DFT-PBE run on Ba2OsO6 (P-3m1) finished: mass density = 7.04 g/cc, energy above the convex hull of competing phases = -90 meV/atom, E_coh per atom = 5.38 eV/atom
r²SCAN+D4 run on (Cl2O)2(Br2) (C2/m, monoclinic) finished: magnetic moment per atom = 0.00 μ_B/atom
r²SCAN+U run on Sr2CoCrO5 (Ima2, orthorhombic) finished: magnetic moment per atom = 0.00 μ_B/atom
r²SCAN+rVV10 run on Tl2TeSe4 (C2/m, monoclinic) finished: mass density = 6.94 g/cc, energy above the convex hull of competing phases = 5 meV/atom, E_coh per atom = 2.80 eV/atom
DFT (r2SCAN) run on FeSO4 (I41/amd, tetragonal) finished: atomic volume = 10.7 Å³ per atom; vs lab value: FeSO4 (Pnma): volume 11.81 Å³/atom (293 K, diffraction)
r²SCAN+U run on U2TiO6 (C2/c) finished: atomic volume = 12.8 Å³ per atom
DFT (r2SCAN) run on BaMn2(PO4)2 (P-3, trigonal) finished: highest magnetic moment on any atom = 3.96 μB, magnetization = 0.00 T, energy of the lowest non-ferromagnetic order relative to the ferromagnetic state = -5 meV per magnetic atom
DFT-PBE run on ZB InAs finished: atomic volume = 29.6 Å³ per atom; vs lab value: volume 27.79 Å³/atom (diffraction)
DFT (r2SCAN) run on NaF2(BF4) (P-1, triclinic) finished: mass density = 2.33 g/cc, E_coh per atom = 3.94 eV/atom
hybrid DFT (HSE06) run on KCa(CO3)F (P-6m2, hexagonal) finished: calculated band gap Eg = 6.09 eV
DFT (r2SCAN) run on Mg3Co2H12 (P-4m2) finished: magnetic moment per atom = 0.00 μ_B/atom
the learned potential PET-MAD, at its own relaxed structure and not DFT's run on KLaMgSb2 (P21/m) finished: mean atomic volume of the MLFF-optimized structure = 35.74 Å³ per atom, MLFF-predicted E_form after MLFF relaxation = -0.928 eV/atom, MLIP energy above competing phases (MLIP-relaxed structures) = 133 meV/atom